We ran MACE-MPA-0 (machine-learned potential) on trigonal SrCa2Nb3O9 (space group P-3m1) and found that its volume is 13.3 Å³ per atom.
We ran SevenNet-0 (machine-learned potential) on a Sn-for-Ir substitution in Cu3Au-type NbIr3 (sublattice concentration 1/24) and found that its substitution energy is 1.09 eV.
When a Ni-for-Zn substitution (site 1 of 2) in monoclinic Mg3Cd2Zn2O7 (space group Cm) (sublattice concentration 1/6) is calculated with HSE06 (remark: doubtful), the computed widest gap near the Fermi level is 1.841 eV.
We ran r2SCAN+rVV10 on an atomically thin sheet of trigonal HfSeTe (space group P-3m1) (layer count 1) and found that its computed smallest direct gap is 0.985 eV.
When an Al-for-Zr substitution (site 1 of 2) in rhombohedral Zr2WTi2C5 (space group R3m) (sublattice concentration 1/8) is calculated with HISS, the density of states within about 0.4 eV of the Fermi level is 0.141 states/eV per atom.
When cubic Sc6SnGeN (space group F-43m) is calculated with WC (remark: doubtful: it includes the strain energy of another functional's geometry), the energy of mixing from Sc6Sn2N and Sc6Ge2N in the Fm-3m structure is 9.313 meV/atom.
Experiment gives Na3Bi (P63/mmc) a band gap of 0.36 eV (film, 1 layer, 5 K, scanning tunnelling spectroscopy). When trigonal Na3Bi (trisodium bismuthide) (space group P-3c1) is calculated with LDA, the computed band gap is 0.00 eV.
When the neutral Mg vacancy in rhombohedral MgHfO3 (magnesium hafnate) (space group R-3) (70-atom simulation cell) is calculated with HSE06, the computed widest gap near the Fermi level is 5.501 eV, the computed gap between filled and empty levels is 0.354 eV, the net spin moment of the cell is 2 μB and the largest spin moment on one atom is 0.483 μB.